Calculations on orthorhombic C3H6P2O3 (space group Pmn21) with r²SCAN+rVV10 yield an electron density of states mass of 5.9 m_e, an effective density of conduction states at 300 K of 3.6e+20 per cm³, a distance to the next conduction band of 0.00 eV, a hole mass of 7.4 m_e, a hole density of states mass of 14 m_e and an effective density of valence states at 300 K of 1.3e+21 per cm³. Calculations on C2H8Cl2CuN4 (space group C2/c) with r²SCAN+rVV10 yield a hole mass (along b) of 22 m_e. Calculations on Mn2IrTe6 (space group P-31m) with r²SCAN+rVV10 yield a net moment of 0.00 μB per atom. With r2SCAN, we obtain for hexagonal CuPbSm (space group P63mc) a volume of 23.3 Å³ per atom. Calculations on tetragonal Cu3GePt4 (space group I4/mmm) with r2SCAN (remark: metallic, and in good metals electrons carry most of the heat) yield a bulk over shear modulus of 3.40, a longitudinal sound speed of 4.34 km/s, a transverse sound speed of 1.99 km/s, a mean sound speed of 2.25 km/s, a Debye temperature of 279 K and a minimum lattice thermal conductivity of 0.81 W/(m K). Calculations on orthorhombic Hf2Pd3Sc (space group Imma) with r2SCAN yield a nearest neighbours (Hf–Pd) of 2.73 Å and a nearest neighbours (Sc–Pd) of 2.96 Å. With r2SCAN, we obtain for tetragonal Ba2MgPd3Sn4 (space group P-4m2) a plasma frequency of 4.24 eV, a rms Fermi velocity of 5.86 ×10⁵ m/s, a resistivity times mean free path of 16.6 ×10⁻¹⁶ Ω m², a lowest plasma frequency of 2.99 eV, a highest plasma frequency of 4.75 eV and a resistivity times mean free path along best axis of 13.4 ×10⁻¹⁶ Ω m². Calculations on rhombohedral C3NNb6 (space group R3) with r2SCAN yield a shear modulus of 121 GPa, a Young's modulus of 316 GPa, a Poisson ratio of 0.31, a density of 7.84 g/cm³, a hydrostatic bulk modulus of 272 GPa and a universal anisotropy index of 0.15. Calculations on tetragonal Br6GeK4 (space group P4/mnc) with r²SCAN+SOC yield a r2SCAN gap with the coupling of 3.34 eV. With r²SCAN+rVV10, we obtain for tetragonal ordered Mg0.25Zn0.75Te (space group I-42m) a bulk over shear modulus of 2.32, a longitudinal sound speed of 3.84 km/s, a transverse sound speed of 2.01 km/s, a mean sound speed of 2.25 km/s, a Debye temperature of 217 K and a minimum lattice thermal conductivity of 0.46 W/(m K). Calculations on trigonal Au2PtSn6 (space group P-31m) with r2SCAN yield an energy of formation of -0.15 eV per atom. As measured, Na4CoAuO5 (P21/m) has a volume of 12.99 Å³/atom (diffraction). Calculations on Na4CoAuO5 (space group Cmcm) with r²SCAN+U yield a volume of 12.9 Å³ per atom. Calculations on rhombohedral In3Sc3Se8Ti (space group R-3m) with r²SCAN+rVV10 yield a states at the Fermi level per eV per atom of its element (Sc 3d) of 0.10, a states at the Fermi level per eV per atom of its element (In 5s) of 0.023, a states at the Fermi level per eV per atom of its element (In 5p) of 0.017, a states at the Fermi level per eV per atom of its element (Ti 3d) of 0.88 and a states at the Fermi level per eV per atom of its element (Se 4p) of 0.026. With r2SCAN, we obtain for Yb3Ir3Ga8 (space group Immm) an elastic constant (C44) of 40.6 GPa, an elastic constant (C55) of 74.4 GPa and an elastic constant (C66) of 48.9 GPa. With r2SCAN, we obtain for orthorhombic La3Ni (space group Pnma) an elastic constant (C44) of 8.5 GPa, an elastic constant (C55) of 12.8 GPa and an elastic constant (C66) of 12.4 GPa. Calculations on orthorhombic Al5Rh6Ti (space group Cmmm) with r2SCAN yield a colour CIELAB (L*) of 71, a colour CIELAB (a*) of 1, a colour CIELAB (b*) of -5 and a colour CIELAB (C*) of 5.